- AlLi2O12P3Sr2 (P21/c): r²SCAN volume 11.7 Å³/atom [expt.: volume 11.78 Å³/atom (293 K, diffraction)]
- Cu5O4(PO4)2 (Pc): r²SCAN volume 10.8 Å³/atom [expt.: Cu5O4(PO4)2 (P21/c): volume 11.51 Å³/atom (diffraction)]
- CuNi3Y2 (P63/mmc): r²SCAN volume 15.5 Å³/atom
- C10H12N6O4S2 (P-1): r2SCAN+rVV10 volume 10.0 Å³/atom
- Cu2MnSnTeSe3 (Cm): r2SCAN+rVV10 volume 24.6 Å³/atom
- Fe4Ge2Zr (Pnnm): r²SCAN volume 14.2 Å³/atom
- MgRh2Sc4 (R-3m): r²SCAN volume 20.0 Å³/atom
- ScRu2Sn (Fm-3m): r²SCAN volume 16.2 Å³/atom